Calculated properties

- Mg2SSe (space group No. 166), (11-20) slab, slab thickness = 9.4 Å: PBEsol average nearest-neighbour interatomic distance 2.546 Å, film thickness (nucleus to nucleus) 7.812 Å, shortest nearest-neighbor distance 2.478 Å
- HfSSe (space group No. 156), neutral sulfur-site vacancy (site 2 of 3), 36 atoms/cell: PBE+D3(BJ) average displacement of first-nearest-neighbor atoms away from the defect site 0.061 Å, displacement d_max of the most displaced host atom 0.062 Å
- Cd2HgCl6, neutral Cl vacancy (next to 3 Cd) in a sheet, 27-atom cell: LDA (remark: doubtful) electron work function 5.32 eV
- MgGePAs (space group R3m), (11-20) surface, 4.0 Å film: PBE+D3 (remark: doubtful: it includes the strain energy of another functional's geometry) surface energy 0.44 J m⁻²
- CoPd (space group No. 12), (001) slab, slab thickness = 8.7 Å: BLYP electron work function 4.37 eV
- V3B2 (space group No. 127): LDA density of states N(E) averaged over approximately E_F ± 0.2 eV 0.368 states/eV per atom
- SiC3 (space group No. 9): r²SCAN density 3.579 g/cm^3, average nearest-neighbour interatomic distance 1.652 Å, a-axis lattice constant 6.630 Å, lattice parameter b 4.939 Å, c-axis length 4.858 Å, conventional unit cell angle β 131.6 degrees
- Si2CGe (space group No. 156), (11-20) slab, slab thickness = 3.4 Å: PBE VBM depth below vacuum 4.75 eV
- PtTe2 (space group P-3m1): r2SCAN+D3(BJ) volume 24.8 Å^3/atom; vs measured: volume = 24.43 Å³/atom (diffraction)
- CsNa2BO3 (space group No. 59), (100) slab, slab thickness = 8.8 Å: PBE VBM depth below vacuum 3.97 eV
- ZnSc2O4 (space group No. 227): PBEsol conduction-band effective mass 0.41 m_e
- SnSiGe2 (space group No. 115): SCAN volume 24.8 Å^3/atom